Calculated properties

moncheite (PtTe2), under biaxial strain of +1% in the (0001) plane by r²SCAN → cell volume per atom 26 Å³ per atom [experiment: unstrained PtTe2 (P-3m1): volume = 24.43 Å³/atom (diffraction)]
TaCo4Ti5 (space group P4/mmm) by GGA-PBEsol → density of states within about 0.2 eV of the Fermi energy 1.093 states/eV per atom
Ti3CrSe8 (space group P-3m1) by rev-vdW-DF2 → density of states within about 0.4 eV of the Fermi energy 0.383 states/eV per atom, spin polarization around the Fermi energy 34.93 %, largest local magnetic moment (spin contribution) 2.499 Bohr magnetons
Sr10N4SeS3 (space group P1), -1% biaxial strain in the (010) plane by HSE03 → calculated minimum vertical band gap 1.565 eV, mh* (harmonic average over directions) 1.912 m_e, elastic strain energy 1.718 meV per atom, ⟨σ∥⟩ (tension positive) -1.098 GPa
Cs3AlF6 (space group I4/mmm) by LDA (remark: doubtful: it includes the strain energy of another functional's geometry) → ΔHf -3.3 eV per atom
WCo2Ni (space group P4/mmm), +2.4% uniaxial strain along [001] by r²SCAN → average transverse strain -0.799 %
Ti2Ta3V3 (space group Immm), under 5 GPa pressure by r²SCAN → density of states within about 0.2 eV of the Fermi energy 1.425 states/eV per atom
WMo2S6, sheet, +3% biaxial strain in its plane by rev-vdW-DF2 → IP 5.8 eV
Mg4LaGa3 (space group P4/mmm) by HSE → calculated band gap 0.0 eV
HfCuPb (space group P63/mmc) by r²SCAN (remark: doubtful) → density of states within about 0.2 eV of the Fermi energy 0.337 states/eV per atom
CaZrO3 (space group P4/mbm) by GGA-PBEsol → polycrystalline shear modulus in the Voigt-Reuss-Hill approximation 93.67 GPa, Young's modulus (Voigt–Reuss–Hill average) 234.9 GPa, elastic stiffness c11 236.3 GPa, elastic stiffness c12 108.9 GPa, elastic stiffness c13 91.13 GPa [experiment: CaZrO3 (Pnma): Young's modulus = 180 GPa (ceramic)]
cubic CsPbCl3 by HSE06@PBE → calculated band gap 2.7 eV
Mo4CoGaS8 (space group F-43m) by GGA-PBEsol → mass per unit volume 5.418 g/cm3, mean NN distance 2.217 Å, a 9.805 Å, Mo-site bond length averaged over the 6 nearest neighbours 2.455 Å
Mn4Hg2S5Se (space group P3m1) by HSEsol → magnetization M 1.7 μB/atom
KLiCrO4 (space group I-4), under biaxial strain of +1% in the (001) plane by PET-MAD-S 1.6 (machine-learned potential) → elastic strain energy 0.363 meV per atom, ⟨σ∥⟩ (tension positive) 0.341 GPa
Cd3ZnTe2Se2 (space group Cm), P1 order with 50% unlike pairs by GGA-PBEsol (remark: doubtful) → mh* (harmonic average over directions) 0.137 m_e